First-principles data

With DFT-r2SCAN, we obtain for enargite-type copper thiophosphate ((010)-plane biaxial strain: -1.5%) a unit cell dimension a of 7.113 Å, a b lattice parameter of 6.375 Å, a length of lattice vector c of 5.947 Å, a crystal density of 4.308 g/cm^3, an average distance from each atom to its closest neighbor of 2.144 Å and a shortest S nearest-neighbour distance of 2.071 Å. Experimentally, Cu3PS4 (Pmn21) has a = 7.282, b = 6.339, c = 6.075 Å (diffraction, on the paper's own axes).